{"compound": "19H-SiC", "space_group": "P3m1", "system": "+3% biaxial strain in the (0001) plane", "method": "non-SCC DFTB (tight binding)", "V/N [A^3/atom]": 11.2, "lab value": "unstrained SiC (P3m1): volume = 10.34 Å³/atom (diffraction)"}
{"compound": "Au2InGaO4", "space_group": "C2/m", "system": "[001] axis strained uniaxially by -2%", "method": "r2SCAN", "total energy per atom referenced to zero strain [meV/atom]": 2.908, "uniaxial stress (tension positive) [GPa]": -3.486}
{"compound": "Sn4As3", "space_group": "R-3m", "system": "uniaxial strain ∥ [1-100]: +3.6%, transverse dimensions constant", "method": "PBEsol", "mean nearest-neighbor separation [Å]": 2.821, "shortest Sn–X distance (X in the first shell) [Å]": 2.781, "maximum first-shell bond length around tin [Å]": 3.093}
{"compound": "WMoSe4", "space_group": "P-6m2", "system": "biaxial ε_∥ = +1.5%, (0001) plane", "method": "PET-OMat-S+D3(BJ) (machine-learned potential)", "V/N [A^3/atom]": 20.3}
{"compound": "CSi3", "space_group": "P3m1", "method": "LAK", "ΔH_f [eV atom⁻¹]": 0.33}
{"compound": "Li2TaNbO6", "space_group": "P4/m", "method": "HSE06@PBE", "calculated electronic band gap [eV]": 3.92}
{"compound": "WMoN2", "space_group": "C2/m", "system": "[010] axis strained uniaxially by +0.5%", "method": "PBE", "a-axis length [Å]": 12.49, "unit-cell parameter b [Å]": 2.868, "c-axis length [Å]": 7.573, "ρ_calc [g cm⁻³]": 12.58, "mean nearest-neighbor separation [Å]": 2.174, "shortest W–X distance (X in the first shell) [Å]": 2.158}
{"compound": "hcp Ni", "space_group": "P63/mmc", "method": "PBEsol", "compression modulus [GPa]": 226, "lab value": "Ni (Fm-3m): bulk modulus = 186 GPa (300 K)"}
{"compound": "IrMn", "space_group": "P4/mmm", "system": "[110] axis strained uniaxially by +3%", "method": "PBEsol", "near-Fermi-level density of states (DOS, window half-width ≈ 0.2 eV) [states/eV per atom]": 0.978, "Fermi velocity averaged over the Fermi surface [10⁵ m/s]": 4.863, "spin polarization P close to the Fermi level [%]": 14.24}
{"compound": "L12 CoNi3", "space_group": "Pm-3m", "method": "MS2", "magnetic moment per atom [μ_B/atom]": 1.00, "lab value": "CoNi3 (Fm-3m): saturation moment per atom = 0.9 μB (extrapolated to 0 K and infinite field, magnetic induction)"}
{"compound": "SnSe (tin(II) selenide)", "space_group": "I4/mmm", "method": "LDA", "V/N [A^3/atom]": 26.1, "lab value": "SnSe (Fm-3m): volume = 27.27 Å³/atom (diffraction)"}
{"compound": "Fe2PtNi9", "space_group": "P4/mmm", "method": "vdW-DF-C09", "near-Fermi-level density of states (DOS, window half-width ≈ 0.4 eV) [states/eV per atom]": 1.063, "spin polarization P close to the Fermi level [%]": -49.15, "largest single-site spin moment (m_max) [Bohr magnetons]": 2.725}